LaSc5Al2O12 [Cm] by PBE (remark: doubtful: it includes the strain energy of another functional's geometry) => E<sub>f</sub> -3.29 eV/atom
cubic MnPtAgAl [F-43m] by PBE => near-Fermi-level density of states (DOS, window half-width ≈ 0.2 eV) 0.426 states/eV per atom, mean Fermi velocity ⟨v<sub>F</sub>⟩ 6.884 10⁵ m/s, spin polarization near the Fermi level -24.10 %, largest local magnetic moment (spin contribution) 4.034 Bohr magnetons
rhombohedral CSi<sub>7</sub> [R3] by r2SCAN+rVV10 => near-Fermi-level density of states (DOS, window half-width ≈ 0.2 eV) 0.095 states/eV per atom
orthorhombic Nb<sub>3</sub>CB<sub>2</sub> [Amm2] by PET-OMAD-S (machine-learned potential) (remark: without LO-TO splitting) => ω<sub>max</sub>(Γ) 1045 1/cm
1T-HfSe<sub>2</sub> [P-3m1], -0.5% (0001) biaxial strain by PBE+D3(BJ) => calculated E<sub>g</sub>^dir 1.313 eV; vs experiment: unstrained HfSe2 (1T, P-3m1): smallest direct gap 2.02 eV (reflectivity)
GaNi5Tb [Pnma, No. 62] by PBE => V/N 13.5 Å3/atom
cubic PtIrSi [F-43m] by PET-OMat-S (machine-learned potential) => Voigt–Reuss–Hill shear modulus 84.30 GPa, aggregate Young's modulus Y (VRH) 224.7 GPa, C<sub>11</sub> 330.5 GPa, C<sub>12</sub> 230.9 GPa, C<sub>13</sub> 109.5 GPa, C<sub>33</sub> 454.6 GPa
ScAlN2 [P-6m2] by PBE => lattice parameter a 3.541 Å, length of lattice vector c 4.376 Å, ρ<sub>calc</sub> 3.492 g cm⁻³, mean nearest-neighbour distance 2.045 Å
Ga2SeS [R3m] by PBE+D3 => V/N 23.4 Å3/atom
SnMoS4 [P-6m2], +1.5% biaxial strain in the (0001) plane by PET-MAD-S 1.6+D3(BJ) (machine-learned potential) => V/N 20.6 Å3/atom
Br$_{5}$CsIPdRb [Imm2] by HSE06@PBE => calculated E<sub>g</sub>^dir 1.205 eV
trigonal Cd<sub>2</sub>AsI [P3m1], strained +3% in shear between [0001] and [1-100] by PET-OMAD-S+D3(BJ) (machine-learned potential) => lowest optical phonon frequency at Γ (imaginary shown as negative) 33.39 1/cm
trigonal PtCu<sub>2</sub>Al<sub>6</sub> [P-3m1] by PET-OMat-S (machine-learned potential) => E<sub>f</sub> -0.42 eV/atom
cubic Lu<sub>2</sub>HgS<sub>4</sub> [Fd-3m] by HSE06@PBE => calculated E<sub>gap</sub> 1.31 eV
hexagonal Nb<sub>3</sub>AlC<sub>2</sub> [P6<sub>3</sub>/mmc], +1% (0001) biaxial strain by PBEsol => near-Fermi-level density of states (DOS, window half-width ≈ 0.4 eV) 0.316 states/eV per atom, strain energy per atom 3.486 meV atom⁻¹, average in-plane stress (tensile positive) 4.183 GPa
monoclinic WMoS<sub>2</sub>Se<sub>2</sub> [Cm], +1.2% axial strain in the [001] direction by PBE => calculated E<sub>gap</sub> 0.77 eV; vs experiment: WMoS2Se2 (alloy, P63/mmc): optical gap 1.74 eV (nanostructure, UV-Vis absorbance)
orthorhombic TiMoSi<sub>4</sub> [Amm2] by LDA => near-Fermi-level density of states (DOS, window half-width ≈ 0.2 eV) 0.609 states/eV per atom
tetragonal Mg<sub>2</sub>SnZnO<sub>4</sub> [I4mm], pressure: 6 GPa by PBEsol => lattice parameter a 3.032 Å, length of lattice vector c 19.16 Å, ρ<sub>calc</sub> 5.596 g cm⁻³, mean nearest-neighbour distance 2.054 Å, minimum first-shell coordination distance d<sub>min</sub> of Zn 1.963 Å, longest Zn bond length in the first coordination shell 2.152 Å
brezinaite (Cr<sub>3</sub>S<sub>4</sub>) [C2/m] by LAK (remark: not the ground state) => near-Fermi-level density of states (DOS, window half-width ≈ 0.2 eV) 0.186 states/eV per atom, spin polarization near the Fermi level 86.43 %, largest local magnetic moment (spin contribution) 3.471 Bohr magnetons; vs experiment: ordered moment 2.3 μB (monoclinic, for Cr, neutron diffraction)
rhombohedral LiScF<sub>4</sub> [R-3m] by SevenNet-0 (machine-learned potential) => B<sub>0</sub> 59 GPa
wurtz-stannite Ag<sub>2</sub>CdGeS<sub>4</sub> by r2SCAN => calculated E<sub>gap</sub> 1.06 eV; vs experiment: Ag2CdGeS4 (orthorhombic): band gap 2.32 eV
orthorhombic ordered Ga<sub>0.75</sub>Al<sub>0.25</sub>P [Amm2], pressure: 3 GPa by PBE+D3 => hole effective mass (harmonic mean over directions) 0.243 m₀
rhombohedral Sc<sub>2</sub>InGaO<sub>6</sub> [R3], strained +4.5% in shear between [0001] and [11-20] by PBEsol => m<sub>e</sub>* 0.46 m₀
monoclinic InAlS<sub>3</sub> [Cm], -3% axial strain in the [010] direction by LDA => calculated E<sub>gap</sub> 0.70 eV